Task: estimate the DFT (LDA) result for MnPSe3 (R-3).
Answer: calculated bandgap 0.28 eV
When it is measured, the optical gap is 2.27 eV (at an unstated temperature, by optical absorption).

Q: What does revPBE+SOC give for MoP (P-6m2)?
A: The calculated bandgap is 0.00 eV.
In the lab, MoP (P-6m2) shows a band gap of 0 eV (a metal, no gap).

Task: estimate the DFT-PBEsol result for Nb₃Mo₃Al₂ (No. 155).
Answer: calculated bandgap 0.00 eV

Q: What does HSE06@PBE give for hafnium silicate (No. 216) (biaxial ε∥ = -1.6%, (001) plane)?
A: The calculated bandgap is 6.35 eV.
Experiment gives unstrained HfSiO4 (amorphous) a band gap of 6.0 eV.

Q: What does rev-vdW-DF2 give for Ge2SbGaTe5 (P3m1) (-0.75% biaxial strain in the (0001) plane)?
A: The calculated bandgap is 0.00 eV.

Task: estimate the DFT (LDA) result for CdZnO₂ (No. 156) (biaxial ε∥ = +4.5%, (0001) plane).
Answer: calculated bandgap 0.00 eV

Task: estimate the HSE06@PBE result for CuAu-ordered AlGaN2 (P-4m2) (+1% biaxial strain in the (001) plane).
Answer: calculated bandgap 4.12 eV

Q: What does PBE+D3(BJ) give for Mo2S3Se (P-3m1)?
A: The calculated bandgap is 0.38 eV.
When Mo2S3Se (alloy, P63/mmc) is measured, the optical gap is 1.79 eV (1 layer, photoluminescence).

Q: What does DFT-r2SCAN give for NbWCo₄ (No. 187) ([0001]–[11̄00] shear strain: +2.4%)?
A: The calculated bandgap is 0.00 eV.

Task: estimate the DFT-PBEsol result for titanium orthosilicate (No. 164).
Answer: calculated bandgap 3.28 eV

Q: What does GW (G₀W₀@PBE) give for molybdenum trioxide (No. 63) (pressurized to 4 GPa)?
A: The calculated bandgap is 0.59 eV.
In experiments on MoO3 (orthorhombic alpha-MoO3, Pnma) at ambient pressure, the band gap is 3.2 eV.

Task: estimate the HSE06@PBE result for GaAl₄Sb₅ (No. 44) (biaxial ε∥ = -0.75%, (010) plane).
Answer: calculated bandgap 1.57 eV
As measured, Al0.8Ga0.2Sb (alloy, F-43m) has a band gap of 1.49 eV (300 K, cast ingot, p-type 8.6e17 to 2.8e18 cm-3, optical).